crystal, symmetry, system, observed, functional, remark, result
GaAlBiAs, I212121, -, -, DFT-PBEsol, -, calculated density 5.851 g cm⁻³; mean NN distance 2.541 angstrom; lattice parameter along the a axis 6.014 angstrom; lattice parameter b 6.023 angstrom; lattice parameter c 11.93 angstrom; mean nearest-neighbour (NN) distance of bismuth for a coordination number of 4 2.722 angstrom
Sn2GeZnO4, Pm, "sheet, 2 layers", -, rVV10, -, cleavage energy E_cl 0.43 J/m²
pyrite CoS2, -, "P atom occupying a S lattice site (P_S), 1 out of 16", -, DFT-PBEsol, -, mean density of states in a window of roughly ±0.4 eV centred on E_F 0.579 states/eV per atom; electron spin polarization in an energy window around E_F 20.09 %; net μ_spin per cell 5.263 Bohr magnetons; largest local magnetic moment (spin contribution) 0.713 Bohr magnetons
FePd3, Pmmm, -, -, EAM (force field), -, volume per atom 14.0 A^3/atom
spinel Si3N4, -, "In atom occupying a Si lattice site (In_Si) (6-fold site), 1 out of 12", "undoped Si3N4 (cubic spinel, Fd-3m): band gap = 4.8 eV (powder, soft X-ray absorption and emission spectroscopy)", AM05, -, computed width of the largest electronic gap close to E_F 1.942 eV; computed energy separation between the highest filled and lowest empty states 0.000 eV
Pt2Pb7Sn, Cm, -, -, DFT-r2SCAN, -, mean density of states in a window of roughly ±0.4 eV centred on E_F 0.475 states/eV per atom
VPd3Ni2Si2Ge, Pm, -, -, DFT-PBEsol, -, volume per atom 13.3 A^3/atom
MoS2, -, "neutral S on the Mo site (S_Mo) in a sheet, 36-atom supercell at -2.4% equibiaxial in-plane strain, sulfur-rich environment", -, DFT-PBEsol, doubtful: it includes the strain energy of another functional's geometry, formation energy E_f 3.46 eV
Mn3NiF8, P2/m, -, -, DFT-PBEsol, -, largest local magnetic moment (spin contribution) 4.410 Bohr magnetons
ordered Ga0.5Al0.5Sb0.25As0.75, R3m, -, -, PET-MAD-S 1.6 (machine-learned potential), -, heat of formation -0.43 eV per atom
Si5C, I-4m2, "neutral C vacancy defect (v_C), 54-site supercell, μ_Si at the Si-rich limit", -, r²SCAN+D4, doubtful: the reference from which the result counts may be unsound, formation energy E_f 2.21 eV
cubic K2CrF6, -, -, -, revPBE, -, net spin moment 0.22 μB per atom
AlCu, R-3m, "Zn atom occupying an Al lattice site (Zn_Al), 1 out of 16", -, DFT-r2SCAN, doubtful: it includes the strain energy of another functional's geometry, ΔE_sub 0.17 eV
IrCuAl4, I422, -, -, DFT-r2SCAN, doubtful: it includes the strain energy of another functional's geometry, heat of formation -0.45 eV per atom
HfZrS4, P21/m, -, -, DFT-HSE06, -, computed band-gap energy 1.70 eV
SrB6, Pm-3m, "neutral B vacancy defect (v_B), cell size N_atoms = 56", -, optB88-vdW, doubtful, net μ_spin per cell 0.430 Bohr magnetons; largest local magnetic moment (spin contribution) 0.194 Bohr magnetons
Fe3Sn, Fm-3m, "(110) surface, 8.4 Å film", -, DFT-r2SCAN, doubtful: it includes the strain energy of another functional's geometry, γ_surf 1.27 J/m²
MoVS2Se2, P-6m2, "I atom occupying a S lattice site (I_S), 1 out of 8", -, PBE+D3(BJ), doubtful, mean density of states in a window of roughly ±0.4 eV centred on E_F 0.372 states/eV per atom
ordered Ge0.25Si0.75, P-4m2, -, -, DFT-PBEsol, -, lattice parameter along the a axis 3.890 angstrom; lattice parameter c 5.490 angstrom
CSi2, P3m1, "(11-20) face, film thickness 6.4 Å", -, DFT-PBEsol, doubtful: the gap is so narrow that the bands may be crossed or inverted, computed min. direct gap 0.384 eV
2H-SiC, P63mc, "Ga atom occupying a Si lattice site (Ga_Si), 1 out of 18", -, DFT-r2SCAN, doubtful: it includes the strain energy of another functional's geometry, ΔE_sub 2.64 eV
Si7C, P-4m2, "O atom occupying a C lattice site (O_C), 1 out of 4", -, DFT-PBE, -, mean density of states in a window of roughly ±0.4 eV centred on E_F 0.050 states/eV per atom
vacancy-ordered double perovskite Cs2PbCl6, -, "(111) face, film thickness 12.5 Å", -, PBE0@PBE, -, IP 8.40 eV
In2ScGaAl4O12, P1, -, -, DFT-r2SCAN, -, average electron effective mass 0.37 mₑ
HfTe2, P-3m1, "2D form, 2 ML", -, revPBE, -, mean density of states in a window of roughly ±0.2 eV centred on E_F 0.270 states/eV per atom
LaPd2Al2, P4/nmm, "(100) face, film thickness 8.8 Å", -, DFT-PBE, -, computed band-gap energy 0.00 eV
rhombohedral Bi, R-3m, "(10-11) face, film thickness 7.5 Å", -, DFT-PBE, -, mean NN distance 3.123 angstrom; z_max − z_min of the slab's atomic positions 5.530 angstrom; minimum distance between any two atoms 3.123 angstrom
β-Li3PO4, Pmn21, -, volume = 9.72 Å³/atom (diffraction), PET-OMat-S (machine-learned potential), -, volume per atom 9.9 A^3/atom
GeBi2Te4, -, "neutral Bi vacancy defect (v_Bi) (site 1 of 2) in a sheet, supercell of 28 atoms at an in-plane biaxial strain of +1%", -, DFT-PBEsol, -, computed width of the largest electronic gap close to E_F 0.557 eV; computed energy separation between the highest filled and lowest empty states 0.000 eV
tetragonal ZrO2, -, "(100) face, film thickness 9.1 Å", "bulk ZrO2 (tetragonal, P42/nmc): band gap = 5.8 eV", DFT-HSE06, -, computed band-gap energy 4.30 eV
PdNi, R-3m, "(10-10) face, film thickness 4.6 Å", -, DFT-PBEsol, -, net spin moment 0.54 μB per atom
Li2ClBr, P4/mmm, "(110) surface, 16.0 Å film", -, DFT-PBEsol, -, IP 6.75 eV